| Formula | Space group | System | measured | Functional | Result |
|---|---|---|---|---|---|
| BGa₃P₄ | R3m | [0001] axis strained uniaxially by +1% | - | DD-r2SCANH | calculated direct band gap 1.608 eV |
| GeSi7 | R3m | - | - | BEEF-vdW | calculated direct band gap 1.381 eV |
| ordered In₀.₅Al₀.₅BN₂ | Pm | - | - | hybrid DFT (HSE06) | calculated direct band gap 3.498 eV |
| F₈Ge₂Ti | C2/m | - | - | hybrid DFT (HSE06) | calculated direct band gap 3.864 eV |
| BiFTe | P6₃mc | - | - | hybrid DFT (HSE06) | calculated direct band gap 1.984 eV |
| ordered Al₁.₅Ga₀.₅O₃ | Pc | - | Al1.5Ga0.5O3 (alloy, R-3c): band gap = 7.88 eV (film, XPS energy-loss onset) | hybrid DFT (HSE06) | calculated direct band gap 6.382 eV |
| Ag₂O₆TeZn₂ | C2/m | 4 GPa | - | OFR2 | calculated direct band gap 0.890 eV |
| GeO₈TiZr₂ | I-4 | lattice fixed to that of Zr₂GeSiO₈ | - | hybrid DFT (HSE06) | calculated direct band gap 5.357 eV |
| calcium fluoroberyllate (CaBeF₄) | I4₁/a | shear strain of +3.6% between the [110] and [001] directions | - | PBE0 | calculated direct band gap 11.14 eV; E_strain 1.880 meV/atom; shearing stress 1.522 GPa |
| ordered AgTlS₁.₅Se₀.₅ | C2 | - | - | hybrid DFT (HSE06) | calculated direct band gap 0.328 eV |
| cadmium selenide (CdSe) | R3m | [1-100] axis strained uniaxially by -1% | unstrained CdSe (α, P63mc): band gap = 1.74 eV (298 K) | DFT (r2SCAN) | calculated direct band gap 1.061 eV |
| AcKSe₂ | R-3m | biaxial ε∥ = -1%, (0001) plane | - | DFT-PBEsol | calculated direct band gap 2.529 eV |
| PbMg4SeTe4 | I4/mmm | - | - | hybrid DFT (HSE06) | calculated direct band gap 1.391 eV |
| sodium azide (NaN₃) | P4/mmm | - | - | HSE06@PBE | calculated direct band gap 3.772 eV |
| GeIrTa | F-43m | - | - | evGW0@r2SCAN | calculated direct band gap 2.352 eV |
| tellurium dioxide (TeO₂) | Fdd2 | - | TeO2 (alpha-TeO2 (paratellurite), P41212): smallest direct gap = 3.79 eV (powder, diffuse reflectance spectroscopy) | HISS | calculated direct band gap 5.783 eV |